First-principles data

| crystal | symmetry | case | theory | remark | top zone-centre optical mode [cm⁻¹] | lab value |
|---|---|---|---|---|---|---|
| Pd₈PI | P4̄ | - | PET-MAD-S 1.6 (machine-learned potential) | without LO-TO splitting | 321 | - |
| tetragonal lead titanium oxide | P4mm | ε_[110] = +1.6%, uniaxial | DFT-r2SCAN | without LO-TO splitting | 673 | unstrained PbTiO3 (tetragonal perovskite, P4mm): highest zone-centre phonon = 626.8 cm⁻¹ (ceramic, 300 K, unpolarised Raman) |
| γ-zirconium monohydride | - | - | PET-OMAD-S (machine-learned potential) | without LO-TO splitting | 1348 | - |
| cesium lithium chloride CsLi₂Cl₃ | Cmcm | - | PET-MAD-S 1.6 (machine-learned potential) | without LO-TO splitting | 501 | - |
| ordered Mo₀.₅W₀.₅S₂ | P6̄m2 | (0001)-plane biaxial strain: -2% | PET-MAD-S 1.6+D3(BJ) (machine-learned potential) | without LO-TO splitting | 452 | - |
| B2 ScRu | Pm3̄m | ε_[110] = +3%, uniaxial | PW91 | without LO-TO splitting | 222 | - |
| cubic Laves phase Au₂Pb | - | under biaxial strain of +2% in the (001) plane, other dimensions fixed | EAM (force field) | without LO-TO splitting | 110 | - |
| strontium hafnium lead oxide Sr₂HfPbO₆ | Pmm2 | - | MACE-MPA-0 (machine-learned potential) | without LO-TO splitting | 695 | - |